Calculated properties

formula & space group & case & method & remark & result & measured \\
\hline
Sb4O5Br2 & P21/c & - & HSE & - & computed band gap 3.15 eV & band gap = 3.4 eV (powder, UV-vis absorption edge) \\
Ti2Ir6B & Fm-3m & (111) facet & r²SCAN & - & work function Φ 5.49 eV & - \\
In5As3S3 & Pmm2 & neutral sulfur vacancy defect (Vac_S), S-rich & r²SCAN & - & energy of formation 1.27 eV & - \\
orthorhombic GeS & Pnma & Cl on S's site & the study of a defect in HSE06 (with r2SCAN+rVV10's lattice and size correction) & - & donor level below the CBM (HSE06) 0.26 eV; HSE06 defect acceptor level above the VBM 1.43 eV; deepest defect energy level above the VBM or below the CBM, whichever is closer (DFT-HSE06) 0.26 eV & - \\
GeSe3 & P21/m & (001) facet, against: water & band alignment in G0W0 (on r2SCAN's bands) & from the mean of two faces 0.3 eV apart; the crystal distorts in a learned potential & G0W0 ionization potential 5.26 eV; depth of the G0W0 quasiparticle conduction band edge below the vacuum level 4.76 eV; CBM energy above the H⁺/H₂ redox level at pH 7 (G₀W₀) -0.73 eV; E(O2/H2O) − E_VBM (G0W0, pH 7) 0.01 eV; lesser of the hydrogen and oxygen evolution margins in neutral water from single-shot GW -0.73 eV & - \\
Sr23Ca8AgO32 & P4/mmm & - & r²SCAN & - & bulk elastic modulus 99 GPa & - \\
Hf3Ti2Ge3 & P63/mcm & (10-11) facet & GGA-PBEsol & - & surface energy γ 2.28 J/m² & - \\
Tl4Mo5O17 & P-1 & - & HSE & - & computed direct band gap 3.31 eV; computed fundamental gap including spin–orbit effects 3.24 eV & - \\
Sr7Mg16HgO24 & Fmm2 & - & PBE0 & - & ΔE_f -2.61 eV per atom & - \\
Ag2ZnSiTeS3 & Cm & (110) facet & HSE06, as a correction to r2SCAN+rVV10 & from the mean of two faces 0.7 eV apart; about 0.6 eV more on a face of like energy & ionisation potential at the HSE06 level 5.64 eV; depth of the HSE06 conduction band minimum below the vacuum level 4.02 eV & - \\
Ti4Rh4SnSb3 & P-43m & compare: mixture & PBEsol against the same mixture relaxed again & - & PBEsol energy relative to the mixture of competing phases 23 meV/atom & - \\
Rb2Pb2O3 & I213 & - & G0W0 from r2SCAN (with r2SCAN's spin-orbit coupling added) & - & computed E_g^dir (G0W0+SOC) 2.56 eV; computed difference between the direct and fundamental band gaps (G0W0+SOC) 0.00 eV & - \\
La2Ni2Ir & Immm & (001) facet, no spin & r2SCAN+rVV10 & - & work function Φ 2.34 eV & - \\
Li2MgPb & Fm-3m & - & GGA-PBEsol & - & ΔE_f -0.28 eV per atom & - \\
SnSi15F64 & P-43m & (110) surface & r2SCAN+rVV10 & - & surface energy γ 0.11 J/m² & - \\
TiFe2Al5 & I4/mmm & double counting: fixed, kelvin: 600 & r2SCAN+DMFT at 600 K with a fixed double counting, paramagnetic & - & charge gap of the paramagnetic DMFT solution 0.0 eV & - \\
Mg2Ir5ZnB2 & P4/mbm & - & r²SCAN & - & average volume per atom 12.9 Å3/atom & - \\
PrCuGa2 & Cmcm & - & r²SCAN & 4f moments left out & net magnetization 0.00 μB per atom & - \\
Y2RhGa3 & Cm & (20-1) facet & r2SCAN+rVV10 & - & surface energy γ 1.20 J/m² & - \\
BaMo3O10 (barium trimolybdate) & P21/c & antimony incorporated on the molybdenum sublattice (Sb_Mo) & r2SCAN, against HSE06's band edges & - & donor ionization energy 2.49 eV; acceptor level position above E_v 1.66 eV; ionization energy of the deepest defect level, measured from the nearer band edge 1.66 eV & - \\
Zr2Ir & Fd-3m & - & r²SCAN & - & net magnetization 0.00 μB per atom & - \\
SrRhAs & P213 & (201) facet & r²SCAN & - & E_ads(H) from r2SCAN -0.479 eV; adsorption energy of CO calculated with the r²SCAN functional -1.80 eV; ΔE(H*) − ΔE(CO*) computed with r2SCAN 1.32 eV & - \\
Hf2CN & R-3m & - & r2SCAN+rVV10 & - & bulk elastic modulus 268 GPa & - \\
Co24Pt5 & I-43m & (110) facet & r²SCAN & - & surface energy γ 2.31 J/m² & - \\